Formula, Symmetry, Case, Theory, Remark, Result, measured
MnGeO3, Pbca, -, vdW-DF-cx, -, ΔHf -1.61 eV/atom, -
KIO₄ (potassium metaperiodate), #88, -, "HSE06, corrected for spin-orbit coupling", -, calculated Eg 4.60 eV, -
InMnNi₂, #225, -, GGA-PBE, -, magnetic moment per atom 1.07 Bohr magnetons per atom, "saturation moment per atom = 1.1 μB (powder, ground-state spontaneous magnetisation)"
Sn₄As₃, #166, -, optB88-vdW, -, ΔHf -0.10 eV/atom, -
Na2WO4, Fd-3m, -, r2SCAN meta-GGA, "of the electrons alone, at long wavelengths", real part of the refractive index 1.65; birefringence 0.000, "refractive index = 1.679 (powder, at 589 nm, grain immersion)"
hausmannite (trimanganese tetroxide), -, -, r2SCAN+rVV10, -, bulk modulus K 149 GPa, bulk modulus = 132.6 GPa (synchrotron X-ray diffraction to 7.2 GPa)
InRbS₂, #15, structure relaxed with r2SCAN+rVV10, r2SCANh, -, calculated Eg 3.34 eV, -
Pb (metallic lead), #225, -, GGA-PBEsol, -, bulk modulus K 48 GPa, "bulk modulus = 43.4 GPa (fcc, adiabatic)"
layered caesium antimony iodide, -, -, r2SCAN+rVV10, -, cohesion energy 2.53 eV/atom, -
C15 Pt₂Gd, -, -, BLYP, -, ΔHf -1.15 eV/atom, "formation enthalpy = -299.9 kJ/mol (powder, direct synthesis calorimetry)"
CsH2PO4, P21/m, -, MS2, -, rigidity modulus μ of the isotropic aggregate 10.1 GPa; isotropic modulus of elasticity E 26.3 GPa; ν_iso 0.304; single-crystal elastic constant C11 78.7 GPa; single-crystal elastic constant C12 9.9 GPa; single-crystal elastic constant C13 9.1 GPa, -
AlB2-type zirconium boride, -, -, MS2, -, ΔHf -1.03 eV/atom, "formation enthalpy = -322.6 kJ/mol (C32, 298 K)"
Ru₃Ba₄O₁₀, #64, -, BEEF-vdW, -, single-crystal elastic constant C33 132 GPa; single-crystal elastic constant C44 46.9 GPa; single-crystal elastic constant C66 37.7 GPa, -
ZnMn₂As₂, #164, structure from r2SCAN relaxation, r2SCANh, -, calculated minimum direct band gap 1.27 eV, -
pyrochlore ytterbium dititanate, -, -, revPBE, -, magnetic moment per atom 0.18 Bohr magnetons per atom, -
H-form phosphorus(V) oxide, -, structure relaxed with r2SCAN+rVV10, RPA, -, ΔHf -2.05 eV/atom, "formation enthalpy = -2984 kJ/mol (hexagonal, 298.15 K, relative to white P)"
LiNb3O8, P21/c, -, r2SCAN meta-GGA, -, electronic dielectric constant 5.16, -
orthorhombic silver(I) sulfate, -, -, optB88-vdW, -, ΔHf -0.93 eV/atom, formation enthalpy = -170.5 kcal/mol (298 K)
rock salt nickel monoxide, -, -, optB88-vdW, -, ΔHf -0.85 eV/atom, "formation enthalpy = -240 kJ/mol (cubic, 298 K)"
perovskite potassium trifluoronickelate, -, -, vdW-DF-cx, -, calculated minimum direct band gap 1.40 eV, "band gap = 6.2 eV (cubic perovskite, approximate value)"
KI (potassium iodide), #225, -, r2SCAN+D3, -, ΔHf -1.72 eV/atom, "formation enthalpy = -327.9 kJ/mol, or -1.699 eV/atom (compiled standard enthalpy)"
RhGd, #221, -, GGA-PBE, -, atomic volume 20.8 A^3/atom, volume = 20.27 Å³/atom (diffraction)
Zr2InC MAX phase, P63/mmc, -, RPBE, -, bulk modulus K 112 GPa, "bulk modulus = 127 GPa (211 MAX phase, hexagonal, powder, high-pressure XRD in DAC)"
TiB (titanium monoboride), #62, -, revTPSS, -, magnetic moment per atom 0.00 Bohr magnetons per atom, -